Simulation summary

Task: estimate the DFT (LDA) result for GeCrTe3 (R-3).
Answer: net moment 0.60 μB per atom
Measurements on GeCrTe3 (R-3) find a net moment of 0.6 μB/atom (roughly, at 2 K, by SQUID magnetometry, on a single crystal).

Task: estimate the PBE+D3(BJ) result for the hexagonal close-packed zinc(0001) surface (thickness t = 12.4 Å).
Answer: work function 4.05 eV
As measured, it has a work function of 4.4 eV (single crystal, (0001) face, photoemission).

Task: estimate the PET-OMat-S (machine-learned potential) result for AlGa3P4 (Pmm2).
Answer: volume 20.9 Å³ per atom

Q: What does PBE+D3(BJ) give for a 2D form of BiAuAsBr (R3m) (number of layers: 2) (remark: doubtful)?
A: The work function is 5.43 eV.

Q: What does DFT-PBEsol give for the Ga2InP3(010) surface (Imm2) (thickness t = 17.7 Å)?
A: The electron affinity is 4.48 eV.

Q: What does SevenNet-l3i5 (machine-learned potential) give for Si substituting for P in cristobalite-type BPO4 (I-4) (1 in 5)?
A: The substitution energy is 0.76 eV.

Task: estimate the MACE-MPA-0 (machine-learned potential) result for ZnCd5O6 (C2/m).
Answer: energy of formation -1.18 eV per atom

Task: estimate the r2SCAN+D3(BJ) result for the neutral silicon vacancy in Sn3SiC4 (P-43m) (32-atom simulation cell).
Answer: calculated gap between filled and empty levels 0.000 eV

Q: What does PBE+D3(BJ) give for a 2D form of MoW3S8 (Cm) (1L nanosheet)?
A: The ionization potential is 5.71 eV.

Q: What does r2SCAN+rVV10 give for the VTaH(010) surface (Fdd2) (thickness t = 4.5 Å)?
A: The work function is 4.54 eV.

Task: estimate the DFT-PBE result for Ga3AlIn4P6As2 (Pm).
Answer: density 4.402 g/cm³, mean distance to the nearest neighbour 2.464 Å, lattice constant a 7.078 Å, lattice constant b 4.089 Å, lattice constant c 13.65 Å and β of the conventional cell 99.98 °

Q: What does DFT-PBEsol give for the (111) surface of fluorite-type PtSn2 (Fm-3m) (3.7 Å film)?
A: The density of states within about 0.2 eV of the Fermi level is 0.714 states/eV per atom.

Q: What does PBE+rVV10L give for PdNiSi2 (Pmn21)?
A: The density of states within about 0.2 eV of the Fermi level is 0.291 states/eV per atom.

Q: What does DFT-PBE give for the neutral silicon vacancy (site 2 of 4) in GeSi2N4 (Pm) (28-atom simulation cell)?
A: The net spin moment of the cell is 3.998 μB.

Task: estimate the hybrid DFT (HSE06) result for iron incorporated on the zinc sublattice (site 1 of 5) in Zn5CdO6 (P3m1) (site fraction 1/15) (remark: doubtful: the moment doesn't fit the electron count, so bands are partly filled on this k-mesh).
Answer: calculated widest gap near the Fermi level 1.502 eV, calculated gap between filled and empty levels 0.000 eV, net spin moment of the cell 4.222 μB and largest spin moment on one atom 3.775 μB

Task: estimate the DFT (r2SCAN) result for NiPdCoFe3 (Amm2).
Answer: density of states within about 0.4 eV of the Fermi level 0.738 states/eV per atom, spin polarisation near the Fermi level -66.14 % and largest spin moment on one atom 3.058 μB

Q: What does DFT-PBE give for the CuAuSb2(10-10) surface (P-3m1) (thickness t = 15.1 Å)?
A: The density of states within about 0.2 eV of the Fermi level is 0.334 states/eV per atom.

Q: What does revPBE give for a neutral Cu vacancy in Al2Cu (Cmcm) (36-atom cell)?
A: The density of states within about 0.4 eV of the Fermi level is 0.336 states/eV per atom.

Task: estimate the rSCAN result for Ga2AlInAs3Sb (Cm) (remark: doubtful: it includes the strain energy of another functional's geometry).
Answer: energy of formation -0.41 eV per atom

Task: estimate the DFT-PBE result for the neutral oxygen vacancy (4-fold site) in PbGeO4 (Cmmm) (24-atom simulation cell).
Answer: mean outward shift of the defect site's first shell of neighbours -0.190 Å and largest shift of a host atom 1.804 Å

Task: estimate the PET-OMAD-S (machine-learned potential) result for P substituting for S in Cu2S (I41/amd) (under +0.75% of biaxial strain in the (001) plane, 1 in 8).
Answer: substitution energy 0.78 eV

Task: estimate the DFT-PBE result for the (101) surface of SrFe2As2 (I4/mmm) (3.8 Å film) (remark: doubtful).
Answer: ionization potential 4.42 eV

Task: estimate the DFT-PBE result for the GaIn4Sb5(010) surface (Cm) (thickness t = 7.0 Å).
Answer: calculated smallest direct gap 0.536 eV
Measurements on bulk Ga0.2In0.8Sb (alloy, F-43m) find a band gap of 0.23 eV (polycrystal, 300 K, electrical and optical).

Task: estimate the DFT (r2SCAN) result for W2KRbO6 (Fm-3m).
Answer: volume 12.3 Å³ per atom

Q: What does DFT-PBEsol give for the AuAgS(100) surface (Cmcm) (thickness t = 6.7 Å)?
A: The mean distance to the nearest neighbour is 2.403 Å, the distance between the film's outermost nuclei is 4.910 Å and the shortest distance between two atoms is 2.334 Å.

Task: estimate the DFT-PBEsol result for HfSnC2 (Cm) (remark: doubtful: it includes the strain energy of another functional's geometry).
Answer: energy of formation 0.29 eV per atom

Task: estimate the DFT-PBE result for the (010) surface of InAl2P3 (Imm2) (12.0 Å film).
Answer: mean distance to the nearest neighbour 2.392 Å, distance between the film's outermost nuclei 10.60 Å and shortest distance between two atoms 2.344 Å

Q: What does r2SCAN+D3(BJ)-ATM give for M-YTaO4 (C2/c)?
A: The hole mass (harmonic mean over directions) is 1.866 m_e.

Task: estimate the DFT (r2SCAN) result for Na3Ag5Se4 (P-43m).
Answer: energy of mixing from Na2Se and Ag2Se in the Fm-3m structure -5.406 meV/atom

Task: estimate the DFT-PBEsol result for Ta2LiKO6 (R3).
Answer: energy of formation -2.72 eV per atom

Task: estimate the DFT-PBE result for AlB2-type VB2 (P6/mmm).
Answer: density of states within about 0.4 eV of the Fermi level 0.414 states/eV per atom

Task: estimate the DFT-PBEsol result for SnGeSi8 (P1) (remark: doubtful).
Answer: mean electron mass 0.26 electron masses